DFT results

K₃PSe₃S (Cm) by DFT (PBEsol) (remark: without LO-TO splitting) → highest-frequency Γ mode without LO–TO splitting 542 cm⁻¹
SnPb₃Cl₈ (Cm) by DFT (r2SCAN) → crystal density 4.757 g/cm³, average nearest-neighbour interatomic distance 2.805 Å, unit-cell parameter a 11.17 Å, unit-cell parameter b 8.887 Å, lattice constant c 7.829 Å, angle between the a and c axes of the conventional cell 113.1 degrees
WZn₂Ga (P4/mmm) by DFT (r2SCAN) → heat of formation 0.18 eV per atom
CaScNi₂As₂ (P3̄m1) by MS2 → DOS within ~0.2 eV of EF 0.613 states/eV per atom
Li2H4O2BrI (Pmm2) by DFT (PBEsol) (remark: doubtful) → mh* (harmonic average over directions) 0.743 m0
ZrMn₂Co₂Cu (Imm2) by DFT-LDA (remark: not the ground state) → magnetic moment 0.46 μ_B/atom
Ag2HgPbS2TeSe (P1) by MACE-MPA-0 (machine-learned potential) → lowest q = 0 optical phonon frequency ν_opt (minus sign if imaginary) 22.57 cm⁻¹
K₅AuIBr₃ (Cm) by DFT (r2SCAN) → cell volume per atom 38.0 A^3/atom
MgScNiCu (F4̄3m) by DFT (r2SCAN) → DOS within ~0.2 eV of EF 0.642 states/eV per atom, mean Fermi velocity ⟨vF⟩ 5.576 10⁵ m/s, ħω_p (directional average) 6.021 eV, bulk resistivity × MFP, directional mean 8.245 10⁻¹⁶ Ω m²
NaSe (P63/mmc) by OFR2 → heat of formation -0.89 eV per atom [measured: formation enthalpy = -193.9 kJ/mol (reaction calorimetry in liquid ammonia)]
ordered CGe₀.₅Si₃.₅ (Imm2) by DFT (r2SCAN) → polycrystalline shear wave velocity 5.313 km s⁻¹, θD^el 692.7 K
TiNbTa4C6 (C2/m) by HSE12 → DOS within ~0.4 eV of EF 0.234 states/eV per atom, highest zone-center phonon frequency of the computed cell 722.5 cm⁻¹
ordered Cd₀.₂₅Zn₀.₇₅O (P4̄m2) by RPA@r²SCAN → heat of formation -1.57 eV per atom
NaSr₂LaSe₄ (P2/m), fixed NaSr₂LaS₄ cell by hybrid DFT (HSE06) (remark: without LO-TO splitting) → highest-frequency Γ mode without LO–TO splitting 209 cm⁻¹
LiSi (P3m1) by rev-vdW-DF2 → theoretical VBM–CBM gap 0.00 eV
LiLuZn (P-62m) by DFT (r2SCAN) → bulk modulus K 50 GPa
B2 TiRu (Pm3̄m) by DFT (PBEsol) → cell volume per atom 14.1 A^3/atom [measured: volume = 14.42 Å³/atom (diffraction)]
ZnAlInTiO₆ (R3) by r²SCAN+D3(BJ) → average ε∞ 4.532, directionally averaged long-wavelength refractive index 2.129, double refraction (ne − no) -0.126
Ta₅V (Cmmm) by MS-PBEl → DOS within ~0.2 eV of EF 1.448 states/eV per atom
BeHgZnS₃ (Imm2), (100)-plane biaxial strain: +0.75% by DFT (PBEsol) (remark: doubtful) → average ε∞ 7.090, directionally averaged long-wavelength refractive index 2.663
MnGa2S3O (P1) by DFT (PBEsol) → polycrystalline shear modulus in the Voigt-Reuss-Hill approximation 24.59 GPa, Young's modulus (Voigt–Reuss–Hill average) 63.79 GPa, highest zone-center phonon frequency of the computed cell 574.0 cm⁻¹, excess enthalpy over a mechanical mixture of I4̄ MnGa₂S₄ and I4̄ MnGa₂O₄ 25.16 meV per atom, Voigt-Reuss-Hill Poisson ratio ν_VRH 0.297, longitudinal sound velocity vl (polycrystalline) 4.723 km s⁻¹
LiAg4Br5 (I4/m) by SevenNet-l3i5 (machine-learned potential) → heat of formation -0.63 eV per atom
Cu₃AsS₄ (P4̄3m), (001)-plane biaxial strain: +0.8% by hybrid DFT (HSE06) → elastic strain energy 0.649 meV per atom, mean in-plane stress (negative in compression) 0.698 GPa
Hg₂PdCu₃ (P3̄m1) by hybrid DFT (HSE06) → cell volume per atom 15.3 A^3/atom
Ag₃UO₄ (I4/mmm) by TASK (remark: doubtful) → DOS within ~0.2 eV of EF 0.270 states/eV per atom, DOS spin polarization near EF 93.87 %
LuLi₂GaS₄ (I4̄) by DFT (PBEsol) → mh* (harmonic average over directions) 2.591 m0, polycrystalline shear modulus in the Voigt-Reuss-Hill approximation 12.60 GPa, Young's modulus (Voigt–Reuss–Hill average) 34.21 GPa, C11 49.13 GPa, C12 31.76 GPa
ZnNbCu₄ (F4̄3m), fixed MgNbCu₄ cell by PBEsol+SOC → DOS within ~0.2 eV of EF 0.886 states/eV per atom
Pt₃Pd₃GeSi₂ (P6̄2m) by DFT (PBEsol) → lowest q = 0 optical phonon frequency ν_opt (minus sign if imaginary) 48.16 cm⁻¹
Ag₂HgSiO₄ (Pmn2₁) by DFT (r2SCAN) (remark: without LO-TO splitting) → highest-frequency Γ mode without LO–TO splitting 883 cm⁻¹
chalcopyrite ZnGeSb₂ by rev-vdW-DF2 → heat of formation 0.01 eV per atom
BaMn2Bi2 (I4/mmm), at 1 GPa by BEEF-vdW → magnetic moment 0.00 μ_B/atom
CoCu (Amm2) by AM05 → DOS within ~0.2 eV of EF 0.981 states/eV per atom, DOS spin polarization near EF -66.06 %, maximum local spin moment 1.545 Bohr magnetons